DFT results

Ga1 In2 Zr1 in I4/mmm, at 1 GPa by hybrid DFT (HSE06) -> calculated bandgap 0.00 eV
Rb3TaTe2Po2 in Fmm2 by r2SCAN+D3(BJ)-ATM -> volume 43.7 Å^3/atom
H6 In1 Na1 Ru1 in P312 by DFT-PBEsol (remark: without LO-TO splitting) -> highest optical phonon frequency at Γ 1981 1/cm
Al1 C2 V4 Zn1 in P$\bar{6}$m2, on the lattice of V4AuAlC2 by DFT (r2SCAN) -> electron-phonon resistivity at 300 K 52.0 uOhm cm
GaSiO3 in P-31m by DFT-PBEsol -> lowest zone-center optical phonon frequency (negative if imaginary) 182.9 1/cm, direction-averaged optical dielectric constant 3.553, direction-averaged n(0) 1.885, n$_{e}$ − n$_{o}$ 0.083
C1 Ru3 Ti1 in Pm$\bar{3}$m by SOGGA (remark: without LO-TO splitting) -> highest optical phonon frequency at Γ 621 1/cm
SrTaNO2 in I4cm by DFT-PBEsol -> B$_{0}$ 154 GPa
Bi1 S2 Sb1 Te1 in Cm by PET-OMAD-S+D3(BJ) (machine-learned potential) (remark: doubtful: the cell and its end members may not have kept one structure) -> E$_{mix}$ (ref. Bi$_{2}$S$_{2}$Te and Sb$_{2}$S$_{2}$Te, both R3m) -1.433 meV atom⁻¹
cubic double perovskite Sr2MnWO6 in Fm-3m by hybrid DFT (HSE06) -> D$_{calc}$ 6.511 g/cm^3, mean nearest-neighbor separation 2.114 Å, a 8.043 Å, average distance between Sr and its 12 nearest neighbours 2.846 Å [observed: density 6.59 g/cm³ (cubic, (NH4)3FeF6 type, calculated from lattice constant), a = 8.01 Å (cubic, (NH4)3FeF6 type)]
Al1 F5 K1 Rb1 in Pmmm, +4.5% shear strain between [010] and [100] by DFT (r2SCAN) -> mean nearest-neighbor separation 2.054 Å, smallest first-neighbour distance of aluminum 1.788 Å, maximum first-shell Al–neighbour separation r$_{max}$ 1.860 Å
Ga3AlSbAs3 in Amm2 by PET-MAD-S 1.6 (machine-learned potential) -> lowest zone-center optical phonon frequency (negative if imaginary) 55.76 1/cm, mean κ$_{lat}$ (T = 300 K) 25.54 W/mK, mean phonon thermal conductivity κ$_{ph}$ at 300 K, excluding phonon-isotope scattering 26.02 W/mK
Al1 Hg2 K1 S4 in I222, at 1.5 GPa by DFT-PBEsol -> calculated bandgap 1.27 eV
Cd3Se2Te in P3m1 by PET-OMAD-S (machine-learned potential) (remark: without LO-TO splitting) -> highest optical phonon frequency at Γ 192 1/cm
BaPtAl2 in R3m by DFT-PBEsol -> volume 24.8 Å^3/atom
B1 Ga3 P3 Sb1 in Amm2 by PET-OMat-S (machine-learned potential) -> volume 20.3 Å^3/atom
N1 O1 P1 in I2$_{1}$2$_{1}$2$_{1}$, +2% biaxial strain in the (010) plane by DFT-PBEsol (remark: without LO-TO splitting) -> highest optical phonon frequency at Γ 1270 1/cm
β-dizinc pyrophosphate by DFT (r2SCAN) -> D$_{calc}$ 4.277 g/cm^3, mean nearest-neighbor separation 1.617 Å, a 6.564 Å, b-axis length 8.264 Å, cell parameter along the c axis 4.513 Å, conventional unit cell angle β 104.9 ° [observed: Zn2P2O7 (α, C2/c): density 4.1 g/cm³ (directly measured density)]
beta-trisilicon tetranitride, at 3 GPa by DFT (r2SCAN) -> a 7.575 Å, cell parameter along the c axis 2.895 Å, D$_{calc}$ 3.238 g/cm^3, mean nearest-neighbor separation 1.725 Å, smallest first-neighbour distance of nitrogen 1.723 Å, maximum first-shell N–neighbour separation r$_{max}$ 1.729 Å [observed: Si3N4 (β (hP14), P63/m) at ambient pressure: a = 7.608, c = 2.911 Å; Si3N4 (β, P63/m) at ambient pressure: density 3.202 g/cm³ (polycrystal)]
SrZn5 in P6/mmm by SevenNet-l3i5 (machine-learned potential) -> volume 19.2 Å^3/atom [observed: SrZn5 (Pnma): volume 19.59 Å³/atom (diffraction)]
gallium orthovanadate in P2/c by SevenNet-l3i5 (machine-learned potential) (remark: doubtful: the cell is unstable against strain in DFT) -> B$_{0}$ 185 GPa
CsAgSnCl6 in P312 by DFT (r2SCAN) -> lowest zone-center optical phonon frequency (negative if imaginary) 20.10 1/cm
Au1 Ba1 O4 in P$\bar{1}$, on the lattice of BaCuO4 by hybrid DFT (HSE06) -> calculated bandgap 2.12 eV
Al1 O4 Sc1 Zn1 in Imma, on the lattice of ScZnGaO4 by GW (G0W0@PBE) -> calculated min. direct gap 5.035 eV
TeCl3 in Cm by DFT (LDA) -> volume 27.0 Å^3/atom
Au2 Mg3 in R$\bar{3}$m by DFT-PBEsol (remark: without LO-TO splitting) -> highest optical phonon frequency at Γ 257 1/cm
PSN in R$\bar{3}$ by DFT-PBEsol (remark: without LO-TO splitting) -> highest optical phonon frequency at Γ 785 1/cm
Cu3AsSe4 in I-42m, +4.5% shear strain between [110] and [001] by hybrid DFT (HSE06) -> E$_{strain}$ 5.294 meV atom⁻¹, shear stress σ$_{s}$ 1.740 GPa
As1 Ba1 Na1 in F$\bar{4}$3m by MGGAC (remark: doubtful) -> directionally averaged hole effective mass (harmonic mean) 1.312 m₀
C15 TaV$_{2}$ in Fd$\bar{3}$m by DFT (r2SCAN) -> formation energy per atom -0.12 eV/atom
delafossite AgAlO2 in R-3m by TM -> volume 11.0 Å^3/atom [observed: AgAlO2 (P63/mmc): volume 11.09 Å³/atom (diffraction)]
Ag1 Ru1 Ti4 in P4/mmm by DFT (r2SCAN) -> formation energy per atom -0.31 eV/atom
tetragonal manganese mononitride, +1.6% biaxial strain in the (001) plane by rev-vdW-DF2+SOC -> net magnetization 0.00 Bohr magnetons per atom